formula; space group; system; method; remark; result; measured
ZrN; P6_3/mmc, no. 194; -; SCAN; doubtful; mean Fermi velocity 4.680 10⁵ m/s; -
NiCoAl2; P4/mmm, no. 123; -; rSCAN; doubtful; mean Fermi velocity 6.430 10⁵ m/s; -
rock-salt SnAs; -; -; PBE; -; mean Fermi velocity 14.26 10⁵ m/s; -
hexagonal close-packed Sr; -; -; PBEsol; doubtful; mean Fermi velocity 2.342 10⁵ m/s; -
Ag; Fm-3m, no. 225; -; RPBE; -; "mean Fermi velocity 13.75 10⁵ m/s; shear modulus (Hill average) 23.58 GPa; Young's modulus (Hill average) 63.88 GPa; elastic constant C11 90.26 GPa; elastic constant C12 64.63 GPa; elastic constant C44 35.44 GPa"; shear modulus 30.3 GPa (293 K, isotropic aggregate), Young's modulus 79 GPa (fcc), C11 122.2 GPa (fcc, single crystal, 298 K), C12 93.4 GPa (fcc, 298 K), C44 43.7 GPa (single crystal, 293 K, isothermal)
FePt3; Pm-3m, no. 221; in the unit cell of Ni3Fe; PBEsol; doubtful; "mean Fermi velocity 3.719 10⁵ m/s; spin polarisation near the Fermi level -28.53 %"; -
rock-salt CeS; -; in the unit cell of LaS; PBE; -; "mean Fermi velocity 0.996 10⁵ m/s; largest spin moment on one atom 0.808 μB"; unstrained CeS (cubic, Fm-3m): ordered moment 0.57 μB (for Ce, 4.2 K)
Bi2GaTl; P4/mmm, no. 123; under uniaxial strain of +1.6% in the [100] direction; LAK; doubtful; "mean Fermi velocity 6.279 10⁵ m/s; energy relative to the unstrained cell 0.721 meV/atom"; -
MnTe; P6_3/mmc, no. 194; (11-20)-plane biaxial strain: +3%; WC; -; "mean Fermi velocity 3.265 10⁵ m/s; largest spin moment on one atom 3.885 μB"; MnTe (P63/mmc): ordered moment 4.62 μB (for Mn, at 2 K, by neutron diffraction, on a single crystal)
RuCo2Si; Fm-3m, no. 225; -; PBEsol; -; "mean Fermi velocity 2.294 10⁵ m/s; spin polarisation near the Fermi level -56.32 %; largest spin moment on one atom 1.436 μB"; -
TiS2; P-3m1, no. 164; (0001)-plane biaxial strain: +1.5%; PBE+D3(BJ); -; "mean Fermi velocity 2.991 10⁵ m/s; energy relative to the unstrained cell 3.468 meV/atom; mean in-plane stress, positive in tension 2.489 GPa"; -
ordered W0.5Mo0.5N; Pmm2, no. 25; -; r2SCAN; -; mean Fermi velocity 5.447 10⁵ m/s; -
L12 Cu3Pd; -; (001)-plane biaxial strain: -1%; WC+SOC; doubtful; mean Fermi velocity 6.935 10⁵ m/s; -
L12 Ni3Ge; Pm-3m, no. 221; -; LDA; -; mean Fermi velocity 1.677 10⁵ m/s; -
Zn2Na; P6/mmm, no. 191; at p = 16 GPa; r2SCAN; doubtful; mean Fermi velocity 10.30 10⁵ m/s; -
CsCl-type AuLi; Pm-3m, no. 221; under +3% shear between [001] and [110]; PBE+D3(BJ); doubtful; mean Fermi velocity 8.519 10⁵ m/s; -